rhombohedral GeSe (space group R3̄m) by r2SCAN+rVV10 -> volume 24 Å³ per atom [observed: GeSe (Pnma): volume = 22.91 Å³/atom (diffraction)]
tetragonal LiMnSe₂ (space group I4̄2d) by r²SCAN -> volume 24 Å³ per atom
tetragonal CdIn₂GeN₄ (space group I4̄2m) by HSE -> volume 14 Å³ per atom
AlGe14Si (space group F-43m) by r²SCAN -> volume 23 Å³ per atom
CaHfN2 (space group I41/amd) by r²SCAN -> volume 13 Å³ per atom
trigonal Li₂CdTe₂ (space group P3m1) by r2SCAN+rVV10 -> volume 26 Å³ per atom
rhombohedral Bi₁₆Se₃ (space group R3̄m) by optB88-vdW -> volume 35 Å³ per atom
tetragonal AlTaO₄ (space group P4̄2₁m) by HSE -> volume 10 Å³ per atom [observed: AlTaO4 (C2/m): volume = 11.73 Å³/atom (diffraction)]
monoclinic LaBiMg₁₇O₂₀ (space group P2₁/m) by r2SCAN+U -> volume 10 Å³ per atom
orthorhombic KAgSnTe₂ (space group Pnma) by r2SCAN+rVV10 -> volume 31 Å³ per atom
trigonal Mg₂GeSe₃ (space group P3̄m1) by r²SCAN -> volume 21 Å³ per atom
rhombohedral Pb₄PtIr₃O₁₃ (space group R3m) by r²SCAN -> volume 13 Å³ per atom
cubic LiMgNiSb (space group F4̄3m) by HSE -> volume 15 Å³ per atom
hexagonal CsYTe₂ (space group P6₃/mmc) by r2SCAN+rVV10 -> volume 39 Å³ per atom
orthorhombic Hf₁₆Ti₆IrAsO₄₈ (space group Cmmm) by r²SCAN -> volume 12 Å³ per atom
NaBa7Sr16Fe16N32 (space group Pm) by r²SCAN -> volume 19 Å³ per atom
cubic ScIrTe (space group F4̄3m) by r²SCAN -> volume 21 Å³ per atom
orthorhombic Pa₂CuAu₃ (space group Fmmm) by GGA-PBEsol -> volume 19 Å³ per atom
LiAlC (space group P4/nmm), no spin by r²SCAN -> volume 11 Å³ per atom
hexagonal CsZr₃Bi₅ (space group P6/mmm) by r2SCAN+rVV10 -> volume 33 Å³ per atom
tetragonal Be₄AsPI₂ (space group I4̄2m) by r2SCAN+rVV10 -> volume 20 Å³ per atom
monoclinic PtGaGeSe₆ (space group Cm) by r2SCAN+D4 -> volume 21 Å³ per atom
rhombohedral CdZnTeSe (space group R3m) by r2SCAN+rVV10 -> volume 28 Å³ per atom
tetragonal Zn₃TeI₄ (space group I4̄m2) by r2SCAN+rVV10 -> volume 34 Å³ per atom
orthorhombic LiUO₃Cl (space group Imma) by r2SCAN+rVV10 -> volume 18 Å³ per atom
orthorhombic LaTi₃NbN₅ (space group Pmmn) by r²SCAN -> volume 11 Å³ per atom
cubic CoSc₂O₄ (space group Fd3̄m) by r2SCAN+U+rVV10 -> volume 12 Å³ per atom
B9C2N9 (space group P1) by r2SCAN+rVV10 -> volume 9 Å³ per atom
hexagonal Ba₉Fe₃N₁₀ (space group P6₃/m) by r²SCAN -> volume 21 Å³ per atom
orthorhombic Ti₄SiB₇ (space group Cmcm) by GGA-PBEsol -> volume 9 Å³ per atom
hexagonal Zr₂Fe₃Al (space group P6₃/mmc) by r²SCAN -> volume 15 Å³ per atom
Ge4SiS6 (space group Cc) by r2SCAN+D4 -> volume 24 Å³ per atom